Crystal	Space group	Case	Functional	Result	lab value
WPtCd	P4/nmm	-	DFT (PBEsol)	D_calc 16.42 g/cm³; mean NN distance 2.739 Å; lattice parameter a 2.787 Å; lattice parameter c 12.79 Å; mean bond length between the Cd site and its 12 nearest neighbours 2.980 Å	-
MgYCuAsP	Cm	-	DFT (r2SCAN)	D_calc 4.739 g/cm³; mean NN distance 2.540 Å; lattice parameter a 15.43 Å; b 4.079 Å; lattice parameter c 7.076 Å; ∠(a, c) of the conventional cell 117.2 °	-
AgPt5Si	P4/mmm, tetragonal	-	DFT (r2SCAN)	D_calc 16.87 g/cm³; mean NN distance 2.536 Å; lattice parameter a 3.924 Å; lattice parameter c 7.105 Å; avg. 1NN shell distance (Pt site) 2.681 Å	-
AlZn2KS4	I-42m, tetragonal	-	DFT (r2SCAN)	D_calc 3.055 g/cm³; mean NN distance 2.370 Å; lattice parameter a 6.166 Å; average distance from Zn to its 2 nearest neighbors 2.415 Å	-
NaRbBi2S4	C2	-	hybrid DFT (HSE06)	D_calc 4.527 g/cm³; mean NN distance 2.698 Å; lattice parameter a 8.769 Å; b 9.111 Å; lattice parameter c 7.142 Å; ∠(a, c) of the conventional cell 122.7 °	-
Au2K2I3Cl	Cm, monoclinic	-	DFT (PBEsol)	D_calc 3.747 g/cm³; mean NN distance 2.631 Å; lattice parameter a 15.74 Å; b 5.478 Å; lattice parameter c 9.289 Å; ∠(a, c) of the conventional cell 100.5 °	-
Si3GeS6Se2	P1, triclinic	-	r2SCAN+D3(BJ)	D_calc 2.729 g/cm³; mean NN distance 2.166 Å; lattice parameter a 6.168 Å; b 6.236 Å; lattice parameter c 8.187 Å; average distance from Si to its 4 nearest neighbors 2.170 Å	-
YNiLiSi2	I-4m2	-	DFT (r2SCAN)	D_calc 4.505 g/cm³; mean NN distance 2.497 Å; lattice parameter a 3.968 Å; lattice parameter c 9.866 Å; mean bond length between the Li site and its 4 nearest neighbours 2.360 Å	-
cubic antiperovskite Mg3NSb	-	+1.6% biaxial strain in the (001) plane	DFT (r2SCAN)	D_calc 4.148 g/cm³; mean NN distance 2.357 Å; minimum first-shell coordination distance d_min of Sb 3.079 Å; longest Sb–X distance (X = first-shell neighbor) 3.118 Å; out-of-plane strain normal to (001) -0.970 %	-
Cu3Ti2Hf	P-3m1, trigonal	-	DFT (r2SCAN)	D_calc 8.447 g/cm³; mean NN distance 2.667 Å; lattice parameter a 4.421 Å; lattice parameter c 5.400 Å; avg. 1NN shell distance (Cu site) 2.841 Å	-
Fe2GeS4	I-42m, tetragonal	-	DFT (PBEsol)	D_calc 3.926 g/cm³; mean NN distance 2.205 Å; lattice parameter a 5.073 Å; lattice parameter c 10.28 Å; mean bond length between the Fe site and its 4 nearest neighbours 2.191 Å	-
Zn2HgS3	R3m, rhombohedral	-	DFT (PBEsol)	D_calc 5.608 g/cm³; mean NN distance 2.350 Å; lattice parameter a 3.885 Å; lattice parameter c 29.05 Å; mean bond length between the Hg site and its 4 nearest neighbours 2.503 Å	-
PtNi5Cr2	I4/mmm, tetragonal	-	DFT (r2SCAN)	D_calc 10.45 g/cm³; mean NN distance 2.546 Å; lattice parameter a 5.137 Å; lattice parameter c 7.135 Å; average distance from Pt to its 12 nearest neighbors 2.553 Å; average distance from Ni to its 12 nearest neighbors 2.553 Å	-
AlSrSiP3	P2_1, monoclinic	-	DFT (r2SCAN)	D_calc 2.788 g/cm³; mean NN distance 2.386 Å; lattice parameter a 7.020 Å; b 6.299 Å; lattice parameter c 7.219 Å; ∠(a, c) of the conventional cell 118.5 °	-
InAlW2O8	Cm, monoclinic	-	hybrid DFT (HSE06)	D_calc 8.163 g/cm³; mean NN distance 1.930 Å; lattice parameter a 9.305 Å; b 5.919 Å; lattice parameter c 4.717 Å; ∠(a, c) of the conventional cell 93.25 °	-
Zn3Si	P63/mmc	-	DFT (r2SCAN)	D_calc 6.219 g/cm³; mean NN distance 2.657 Å; lattice parameter a 5.322 Å; lattice parameter c 4.882 Å; mean bond length between the Zn site and its 12 nearest neighbours 2.773 Å	-
SrBaGe	F-43m, cubic	-	hybrid DFT (HSE06)	D_calc 4.041 g/cm³; mean NN distance 3.412 Å; lattice parameter a 7.879 Å; mean bond length between the Ge site and its 8 nearest neighbours 3.412 Å	-
TlNaS2	P-6m2, hexagonal	-	DFT (r2SCAN)	D_calc 4.585 g/cm³; mean NN distance 2.584 Å; lattice parameter a 4.553 Å; lattice parameter c 5.879 Å; avg. 1NN shell distance (S site) 2.136 Å	-
AgHg2AlSe3S	Cm	-	DFT (r2SCAN)	D_calc 6.408 g/cm³; mean NN distance 2.433 Å; lattice parameter a 8.525 Å; b 8.521 Å; lattice parameter c 7.111 Å; ∠(a, c) of the conventional cell 126.1 °	-
Ca2Mg2Au4AlGa	C222	-	DFT (r2SCAN)	D_calc 7.960 g/cm³; mean NN distance 2.756 Å; lattice parameter a 5.923 Å; b 12.05 Å; lattice parameter c 5.921 Å; average distance from Al to its 8 nearest neighbors 2.789 Å	-
CuTa	P4/mmm, tetragonal	-	DFT (r2SCAN)	D_calc 13.75 g/cm³; mean NN distance 2.746 Å; lattice parameter a 2.771 Å; lattice parameter c 3.847 Å; mean bond length between the Cu site and its 12 nearest neighbours 2.754 Å	-
Ta2HfN	P4/nmm, tetragonal	-	DFT (r2SCAN)	D_calc 15.23 g/cm³; mean NN distance 2.310 Å; lattice parameter a 3.289 Å; lattice parameter c 11.17 Å; avg. 1NN shell distance (Ta site) 2.797 Å	-
TlGaO2Cl2	C2/c	-	r2SCAN+D3(BJ)	D_calc 5.606 g/cm³; mean NN distance 2.153 Å; lattice parameter a 7.114 Å; b 16.20 Å; lattice parameter c 5.204 Å; ∠(a, c) of the conventional cell 131.8 °	-
NaScSe2	R-3m	-	DFT (r2SCAN)	D_calc 4.082 g/cm³; mean NN distance 2.789 Å; lattice parameter a 3.930 Å; lattice parameter c 20.61 Å; mean bond length between the Na site and its 6 nearest neighbours 2.973 Å	a = 3.919 Å (single crystal, single-crystal XRD)